DFT results

Task: estimate the r2SCAN result for Y2Fe2Al2C in #12.
Answer: calculated bandgap energy 0.00 eV

Task: estimate the r2SCAN result for Ni7SnAs2 in #139.
Answer: calculated bandgap energy 0.00 eV

Task: estimate the HSE06 result for C19H13BrO3S in #2.
Answer: calculated bandgap energy 3.54 eV

Q: What does HSE06 give for Sr4MnSnO8 in #123?
A: The calculated bandgap energy is 1.91 eV.

In the lab, CrTaO4 (alloy, P42/mnm) shows a band gap of 2.82 eV (UV-vis diffuse reflectance).
Q: What does HSE06 give for CrTaO4 in P2/c?
A: The calculated bandgap energy is 3.96 eV.

Q: What does HSE06 give for KCrP2Se5S2 in #5?
A: The calculated bandgap energy is 2.67 eV.

Task: estimate the HSE06 result for Ni2Se in #63.
Answer: calculated bandgap energy 0.00 eV

Task: estimate the HSE06 result for YCrWO6 in #163.
Answer: calculated bandgap energy 3.72 eV

Q: What does HSE06 give for CsPb3Cl7 in #12?
A: The calculated bandgap energy is 3.99 eV.

Task: estimate the HSE06 result for K3PO3S in P21/m.
Answer: calculated bandgap energy 5.24 eV

Q: What does HSE06 give for TlIn2Br3 in #11?
A: The calculated bandgap energy is 2.09 eV.

Task: estimate the r2SCAN result for Sc4GeAs3 in Pm-3m.
Answer: calculated bandgap energy 0.00 eV

Q: What does HSE06 give for Li2Sc2TiS6 in #12?
A: The calculated bandgap energy is 1.73 eV.

Q: What does r2SCAN+rVV10 give for BaSrMgBi2 in #36?
A: The calculated bandgap energy is 0.70 eV.

Q: What does HSE06 give for C2H5N5 in P31?
A: The calculated bandgap energy is 6.71 eV.

Task: estimate the HSE06 result for CaSc3(BO3)4 in #155.
Answer: calculated bandgap energy 0.00 eV

Task: estimate the r2SCAN result for PtSi64 in P-43m.
Answer: calculated bandgap energy 0.32 eV

Task: estimate the r2SCAN result for Hf2AgAu in #51.
Answer: calculated bandgap energy 0.00 eV

Task: estimate the r2SCAN result for Ir2AuBe3 in P4/mmm.
Answer: calculated bandgap energy 0.00 eV

Task: estimate the HSE06 result for cesium tetrachlorocobaltate in #62.
Answer: calculated bandgap energy 4.69 eV

Q: What does HSE06 give for C6H7IO3 in #4?
A: The calculated bandgap energy is 3.58 eV.

Task: estimate the HSE06 result for C12H26S2 in #2.
Answer: calculated bandgap energy 5.66 eV

Q: What does HSE06 give for Na2CeCu2Se4 in #12?
A: The calculated bandgap energy is 1.03 eV.

Q: What does r2SCAN give for Ba2Pd4InAs3 in #115?
A: The calculated bandgap energy is 0.00 eV.

Task: estimate the r2SCAN result for CaSF in #64.
Answer: calculated bandgap energy 1.73 eV

Task: estimate the HSE06 result for NaLiSn2Br6 in #146.
Answer: calculated bandgap energy 3.36 eV

Q: What does HSE06 give for Cs3Mg2HgF9 in P-3m1?
A: The calculated bandgap energy is 5.35 eV.

Q: What does HSE06 give for Ag2HgCl4 in #82?
A: The calculated bandgap energy is 2.06 eV.

Task: estimate the HSE06 result for Mn9S8 in Fm-3m.
Answer: calculated bandgap energy 0.00 eV

Q: What does HSE06 give for K4Br3Cl in Cmmm?
A: The calculated bandgap energy is 5.75 eV.

Q: What does r2SCAN give for CaBi2PdO6 in #146?
A: The calculated bandgap energy is 1.37 eV.

Task: estimate the HSE06 result for YBiBr6 in #5.
Answer: calculated bandgap energy 4.39 eV